First-principles data

formula, space group, case, measured, method, remark, E_form [eV per atom]
In2Ga2S3Te, "Cm, No. 8", -, -, PET-OMAD-S+D3(BJ) (machine-learned potential), -, -0.51
Ti2N2S, "Cmc21, No. 36", -, -, DFT (r2SCAN), doubtful: it includes the strain energy of another functional's geometry, -1.46
ScInAl2O6, "R3, No. 146", -, -, revPBE, -, -2.52
Ga4AlAsPSb3, "P1, No. 1", -, -, PET-MAD-S 1.6+D3(BJ) (machine-learned potential), -, -0.30
Sn4Se3S5, "Cm, No. 8", -, -, PBE+D3, doubtful: it includes the strain energy of another functional's geometry, -0.42
GaAlPSb, R3m, -, -, rSCAN, doubtful: it includes the strain energy of another functional's geometry, -0.33
GeBiInTe4, "R3m, No. 160", -, -, DFT (r2SCAN), doubtful: it includes the strain energy of another functional's geometry, -0.21
Hf4S4Te3Se, "Cm, No. 8", -, -, PBE+D3(BJ), -, -1.30
Ga2AlAsSb2, "P3m1, No. 156", -, -, DFT-PBEsol, -, -0.17
Ga4AlPAs4, "Imm2, No. 44", -, -, DFT (r2SCAN), -, -0.51
Ge2BiSbTe2Se3, "Cm, No. 8", -, -, SevenNet-0 (machine-learned potential), -, -0.22
Cd2Al4Se5S3, "Cm, No. 8", -, -, PET-MAD-S 1.6 (machine-learned potential), -, -1.01
Sn5S7Se3, Cm, -, -, PET-OMAD-S+D3(BJ) (machine-learned potential), -, -0.52
ScInS3, "Cm, No. 8", -, -, DFT-PBE, -, -1.18
sodium orthoantimonate, "P2/c, No. 13", -, Na3SbO4 (phase not stated): formation enthalpy = -352 kcal/mol (298 K), DFT-PBE, doubtful: it includes the strain energy of another functional's geometry, -1.55
bismuth oxyselenide, "I4/mmm, No. 139", -, "formation enthalpy = -437.7 kJ/mol (298 K, temperature dependence of measured decomposition pressure)", DFT-PBE, doubtful: it includes the strain energy of another functional's geometry, -0.92
AlGa2PAs2, "Imm2, No. 44", -, -, DFT-PBE, -, -0.42
Zr3CN2, P-3m1, -, -, DFT-PBEsol, -, -1.65
In2Al8P5Sb2As3, "Cm, No. 8", -, -, DFT-PBE, -, -0.39
Pt2Si3, "P63/mmc, No. 194", -, -, PW91, doubtful: it includes the strain energy of another functional's geometry, -0.47
TaMoSe4, "C2/m, No. 12", -, -, PBE+D3(BJ), -, -0.74
anatase hafnium oxide, -, -, "HfO2 (monoclinic, P21/c): formation enthalpy = -3.9547 eV/atom (298 K)", DFT-PBE, -, -3.49
BaCdSbF, "P4/nmm, No. 129", -, -, DFT-PBEsol, doubtful: it includes the strain energy of another functional's geometry, -1.80
HfZrTaSe6, Cm, "sheet, 1 layer", -, DFT (LDA), doubtful: it includes the strain energy of another functional's geometry, -1.09
corundum-type In2O3, R-3c, -, "formation enthalpy = -925.92 kJ/mol, or -1.9193 eV/atom (α, 298 K)", PBEsol+D3(BJ), -, -1.71
In3GaSe4, "P1, No. 1", -, -, PET-MAD-S 1.6+D3(BJ) (machine-learned potential), doubtful: it relaxed to a cell whose proportions differ from the given one's by over 8%, -0.62
Cd3Ga2SnO8, "Cm, No. 8", -, -, SevenNet-0+D3(BJ) (machine-learned potential), -, -1.53
Al2NP, R3m, -, -, DFT-PBEsol, -, -0.67
W2TeSSe2, Pm, -, -, r²SCAN+rVV10, -, -0.54
3R-tantalum disulfide, -, -, TaS2 (hexagonal): formation enthalpy = -354 kJ/mol (298 K), PET-MAD-S 1.6 (machine-learned potential), doubtful: it includes the strain energy of another functional's geometry, -1.22
ZnGeO3, R32, -, -, MACE-MPA-0 (machine-learned potential), -, -1.65
GeBi2Se2Te2, "R3m, No. 160", -, -, rev-vdW-DF2, -, -0.25